crystal & symmetry & case & functional & V/N [A^3/atom] & measured \\
\hline
TaBiPb₂O₆ & R3̄ & - & PBEsol & 14.9 & - \\
ScBa₂SbS₆ & Fm3̄m & - & LDA & 23.5 & - \\
SnHgGeO & R3m & - & SevenNet-l3i5 (machine-learned potential) & 24.6 & - \\
NbTiSi4 & C2/m & +1.5% biaxial strain in the (001) plane & PET-OMat-S (machine-learned potential) & 15.0 & - \\
Mg₂PI & R3m & - & PBE+D3(BJ) & 29.0 & - \\
InScAlN3 & P21 & - & PBE & 13.6 & - \\
FePd & P3m1 & - & PET-OMat-S (machine-learned potential) & 13.9 & - \\
Al₂Se₂Te & R3m & - & optB88-vdW & 24.3 & - \\
cubic tantalum(IV) carbide & - & - & PET-OMat-S (machine-learned potential) & 11.2 & volume 11.04 Å³/atom (diffraction) \\
ordered CaTe₀.₅Se₀.₅ & P4mm & ordered P4mm structure with 50% unlike-atom pairs & PBEsol & 28.4 & - \\
TiZrPbSrO₆ & F4̄3m & - & PBE & 13.4 & - \\
ordered NiGe₀.₅Si₀.₅ & Pmc2₁ & -1.5% biaxial strain parallel to (100) & PET-MAD-S 1.6 (machine-learned potential) & 12.5 & - \\
NbZrN₂ & P6̄m2 & -0.5% biaxial strain parallel to (0001) & PBEsol & 11.0 & - \\
Cu₃AgCo₂ & Pm & - & EAM (force field) & 12.7 & - \\
VW₃Ta₂C₆ & Cm & -1% biaxial strain parallel to (010) & r2SCAN & 10.5 & - \\
Nb₄C₃Hf & P6₃/mmc & -1.5% biaxial strain parallel to (0001) & PBEsol & 13.1 & - \\